First-principles data

Hg3S2Se (space group P3m1)
functional: DFT (PBEsol)
remark: without LO-TO splitting
highest zone-center phonon: 271 cm⁻¹

Sc₄BiAs₂ (space group P2₁/m), Sn_{Bi}, 1 out of 4
functional: HSE03
density of states within about 0.4 eV of the Fermi level: 0.482 states/eV per atom

Cu₂HgI₄ (space group P4̄2m)
functional: optB88-vdW
calculated widest gap near the Fermi level: 0.828 eV
calculated gap between filled and empty levels: 0.362 eV
experimental value: Cu2HgI4 (I-42m): band gap = 1.96 eV (film, optical measurement)

Mg3WRh4 (space group I4/mmm)
functional: DFT (PBEsol)
remark: without LO-TO splitting
highest zone-center phonon: 352 cm⁻¹

Cd₂Hg₃Zn₃Te₈ (space group P4̄), Ga_{Zn} (site 2 of 2), 1 out of 6
functional: r2SCAN meta-GGA
remark: doubtful
substitution energy: 0.8 eV

NaGeBiTe₃ (space group P3m1), (112̄0) facet, film thickness 10.8 Å
functional: DFT (PBEsol)
ionization energy: 4.6 eV

BaIn2S2Se2 (space group Cccm), P substituting for S, 1 in 8
functional: r²SCAN+D3(BJ)-ATM
substitution energy: 2.6 eV

Al₂₃RhO₃₆ (space group Cm)
functional: DFT (PBEsol)
calculated widest gap near the Fermi level: 2.431 eV
calculated gap between filled and empty levels: 2.431 eV